Within r2SCAN meta-GGA, RuNi2Al3 [P-3m1] (+1.5% biaxial strain in the (11-20) plane) is found to have a cell volume per atom of 12.5 A^3/atom. Within r2SCAN meta-GGA, ordered MgSn$_{0.5}$Si$_{0.5}$As$_{2}$ [I$\bar{4}$, tetragonal] is found to have a cell volume per atom of 25.4 A^3/atom. UIr3B2 [P6/mmm] (+0.5% uniaxial strain along [0001]) was studied in DFT (PBEsol), where its cell volume per atom equals 13.2 A^3/atom. As measured, unstrained UIr3B2 (P6/mmm) has a volume of 13.24 Å³/atom (diffraction). Within HSE06 hybrid DFT, pyrochlore Bi2Sn2O7 [Fd-3m] (+1% biaxial strain in the (110) plane) is found to have a cell volume per atom of 13.7 A^3/atom.